Computed values

As₇Mn₁₂Y₂ (P-6) | DFT (r2SCAN) | average volume per atom: 16.2 Å³/atom
In₁₁La₅Pt₆ (Cmmm) | DFT (r2SCAN) | average volume per atom: 23.6 Å³/atom
AsCoTa (Pnma) | DFT (r2SCAN) | average volume per atom: 13.8 Å³/atom
Sc2AuGa2 (P4/mbm) | DFT (r2SCAN) | average volume per atom: 18.5 Å³/atom
As₃La₆SSe₂ (C2/m) | r2SCAN+rVV10 | average volume per atom: 28.3 Å³/atom
Mg2Rh3Sn (P-3m1) | DFT (r2SCAN) | average volume per atom: 15.2 Å³/atom
O₈PuTlY₂ (Cmmm) | DFT (r2SCAN) | average volume per atom: 14.6 Å³/atom
Cu₂F₉InK₃ (C2/m) | DFT (r2SCAN) | average volume per atom: 14.5 Å³/atom
ordered Sr₀.₂₅Ca₀.₇₅Si (Pmm2) | DFT (r2SCAN) | average volume per atom: 24.7 Å³/atom
Ac₄Cr₃MgO₁₂ (P-1) | r2SCAN+U | average volume per atom: 12.3 Å³/atom
AsLa₄PtTe₂ (P2/m) | r2SCAN+rVV10 | average volume per atom: 31.3 Å³/atom
AuLi₆Sn (R-3m) | DFT (r2SCAN) | average volume per atom: 16.6 Å³/atom
As₄Bi₆NaO₂₀ (P-1) | DFT (r2SCAN) | average volume per atom: 14.3 Å³/atom
In2Al (C2/c) | DFT (r2SCAN) | average volume per atom: 23.4 Å³/atom
AsCsHgSe₃ (P2₁/c) | r2SCAN+rVV10 | average volume per atom: 31.9 Å³/atom; vs expt.: volume = 31.83 Å³/atom (296 K, diffraction)
Fe₇Ge₄ (P-6m2) | DFT (r2SCAN) | average volume per atom: 13.1 Å³/atom
SrCo2GeP (I4mm) | DFT (r2SCAN) | average volume per atom: 17.1 Å³/atom
Cs₂O₅PuRb (Immm) | r2SCAN+U | average volume per atom: 21.3 Å³/atom
As₃C₃Hf₄Ta₂ (C2/c) | DFT (r2SCAN) | average volume per atom: 15.2 Å³/atom
Mo₃Ti (Immm) | DFT (r2SCAN) | average volume per atom: 15.6 Å³/atom
Hf₂SZr (Cmcm) | DFT (r2SCAN) | average volume per atom: 19.0 Å³/atom
CS₂Sc₃ (Immm) | DFT (r2SCAN) | average volume per atom: 16.1 Å³/atom
F₄FeSb (C2/m) | r2SCAN+U | average volume per atom: 17.0 Å³/atom
Cs3AcNp2Te6 (C2/m) | r2SCAN+rVV10 | average volume per atom: 42.6 Å³/atom
AlBaBi₂ (P4/nmm) | r2SCAN+rVV10 | average volume per atom: 34.7 Å³/atom
BaO₆PoRu (P312) | DFT (r2SCAN) | average volume per atom: 16.4 Å³/atom
Au₄Sr (I4/mmm) | DFT (r2SCAN) | average volume per atom: 21.9 Å³/atom
Br₈In₃K₃Mn (R-3m) | r2SCAN+U+rVV10 | average volume per atom: 36.4 Å³/atom
Au₂Mg₄Ni (R-3m) | DFT (r2SCAN) | average volume per atom: 18.0 Å³/atom
Cu₅Sn (C2) | DFT (r2SCAN) | average volume per atom: 13.1 Å³/atom
Cl₂PaTe₂ (C2/m) | r2SCAN+rVV10 | average volume per atom: 30.6 Å³/atom
Na₂Rb₂SSe (P4mm) | r2SCAN+rVV10 | average volume per atom: 28.8 Å³/atom